Calculated properties

tetragonal NbVZn6 [P4/mmm], ε_biax = +3% in the (001) plane
functional: DFT (PBE)
V/N: 15 Å³ per atom

monoclinic Bi3SbSeTe5 [Cm], ε_biax = -1% in the (100) plane
functional: PBE+D3(BJ)
strain energy per atom: 1.389 meV per atom
⟨σ_∥⟩ (tension positive): -0.693 GPa

8H-zinc monosulfide [P63mc], ε_biax = +1% in the (10-10) plane
functional: DFT (PBEsol)
c lattice constant: 25.02 angstrom
calculated density: 4.156 g cm⁻³
mean nearest-neighbour (NN) spacing: 2.324 angstrom
min. S–1NN distance: 2.323 angstrom
longest S bond length in the first coordination shell: 2.338 angstrom
strain along the (10-10) plane normal: -0.801 %
experimental value: unstrained ZnS (8H, P63mc): a = 3.82, c = 24.96 Å; unstrained ZnS (phase not stated): density 4.1 g/cm³ (Ag-activated, small amount)

AgCuIn [P3m1]
functional: DFT (PBE)
calculated density: 8.952 g cm⁻³
mean nearest-neighbour (NN) spacing: 2.743 angstrom
length of lattice vector a: 4.536 angstrom
c lattice constant: 2.980 angstrom
average nearest-neighbor distance at the 11-coordinate Ag site: 2.957 angstrom

trigonal B2AsSb [P3m1], (0001) biaxial strain, ε_∥ = -2.4%, ε_⊥ = 0
functional: DFT (PBEsol)
lowest Γ-point phonon frequency excluding acoustic modes (imaginary reported as negative): 104.0 1/cm

tetragonal Cu2CdTiS4 [I-42m]
functional: PET-MAD-S 1.6 (machine-learned potential)
lowest Γ-point phonon frequency excluding acoustic modes (imaginary reported as negative): 58.49 1/cm

tetragonal lead(II) titanate [P4mm]
functional: AM05
computed min. direct gap: 2.231 eV

cubic Laves phase lanthanum dialuminide [Fd-3m], at 3 GPa
functional: PET-OMAD-S (machine-learned potential)
lowest Γ-point phonon frequency excluding acoustic modes (imaginary reported as negative): 88.34 1/cm

monoclinic InSc3O6 [Cm]
functional: SevenNet-0 (machine-learned potential)
VRH shear modulus G: 48.25 GPa
E_VRH: 129.6 GPa
ν_VRH: 0.343
longitudinal sound velocity v_l (polycrystalline): 6.680 km/s
transverse sound velocity v_t of the polycrystalline aggregate: 3.264 km/s
Debye characteristic temperature from elastic data: 468.2 K

orthorhombic Hf2Ti3N5 [Immm]
functional: DFT (PBEsol)
enthalpy of formation: -1.9 eV per atom

3C-SiC [F-43m]
functional: DFT (r2SCAN)
ΔE relative to P63mc: 0.16 meV per atom

2H-aluminium nitride, ε_[11-20] = -1.5%, uniaxial
functional: revPBE+D3
electron effective mass: 0.31 m_e

tetragonal Ni2In2SnSb [P-4m2]
functional: DFT (PBEsol)
computed bandgap energy: 0.0 eV

tetragonal TiHf2C2N [I4mm], under uniaxial strain of -4.5% in the [110] direction, other dimensions fixed
functional: MACE-MPA-0 (machine-learned potential)
strain energy per atom: 47.31 meV per atom
tension-positive uniaxial stress: -31.48 GPa

MgZnO2 [C2/m], +2% uniaxial strain along [001]
functional: DFT (PBEsol)
longest Zn bond length in the first coordination shell: 2.164 angstrom
mean transverse strain ε_trans: -0.504 %

BaCaTi2O6 [Amm2]
functional: DFT (PBE)
remark: doubtful: it includes the strain energy of another functional's geometry
enthalpy of formation: -3.1 eV per atom

hexagonal Y2MnFeO6 [P-6m2]
functional: PET-OMat-S (machine-learned potential)
remark: not the ground state
elastic stiffness constant C44: 90.44 GPa

rhombohedral cadmium dichloride (CdCl2) [R-3m], under uniaxial strain of +1.5% in the [1-100] direction, other dimensions fixed
functional: LAK
computed min. direct gap: 4.422 eV
experimental value: unstrained CdCl2 (R-3m): band gap 6.4 eV (single crystal, near-normal-incidence reflectance)

monoclinic ZrTi5N6 [C2/m]
functional: PET-OMat-S (machine-learned potential)
lowest Γ-point phonon frequency excluding acoustic modes (imaginary reported as negative): 147.8 1/cm

monoclinic SbVBr8 [P2], ε_biax = -4.5% in the (010) plane
functional: PBE+D3(BJ)
V/N: 29 Å³ per atom

wurtzite GaP [P63mc], -0.5% uniaxial strain along [11-20]
functional: GFN1-xTB (tight binding)
remark: without LO-TO splitting
highest Γ-point phonon frequency: 314 1/cm
experimental value: unstrained GaP (zinc blende, F-43m): highest zone-centre phonon 367 cm⁻¹ (Raman spectroscopy)

monoclinic Cs2Co2ZnO4 [C2/c]
functional: DFT (r2SCAN)
magnetic moment per atom: 0.0 μB per atom

orthorhombic RuPtCu2Al8 [C222], ε_biax = -2.25% in the (001) plane
functional: PET-MAD-S 1.6 (machine-learned potential)
strain energy per atom: 9.221 meV per atom
⟨σ_∥⟩ (tension positive): -4.516 GPa

monoclinic NbMo3S3Se2Te3 [Pm]
functional: PBE+D3(BJ)
computed bandgap energy: 0.0 eV

WHfSi2O8 [Imm2], +1% biaxial strain in the (001) plane
functional: HSE06@PBE
computed min. direct gap: 1.491 eV

tetragonal Zr2N2O [I4/mmm]
functional: DFT (LDA)
remark: doubtful
electron effective mass: 0.33 m_e

hexagonal MoSeTe [P-6m2]
functional: GLLB-SC
orientationally averaged effective hole mass (harmonic average): 0.732 m_e

orthorhombic HfZr3O8 [Pmmm]
functional: MACE-MPA-0 (machine-learned potential)
enthalpy of formation: -3.5 eV per atom

Bi2RuAlO6 [P4/mmm], at 8 GPa
functional: DFT (PBE)
length of lattice vector a: 3.838 angstrom
c lattice constant: 7.717 angstrom
calculated density: 9.380 g cm⁻³
mean nearest-neighbour (NN) spacing: 2.047 angstrom
average nearest-neighbor distance at the 6-coordinate Ru site: 1.947 angstrom

monoclinic MgCdZn2S4 [Pm]
functional: DFT (PBEsol)
remark: without LO-TO splitting
highest Γ-point phonon frequency: 373 1/cm

tetragonal RbKCuBr4 [I-4m2]
functional: PET-OMat-S (machine-learned potential)
lowest Γ-point phonon frequency excluding acoustic modes (imaginary reported as negative): -27.70 1/cm

B2 WMo
functional: DFT (PBE)
V/N: 16 Å³ per atom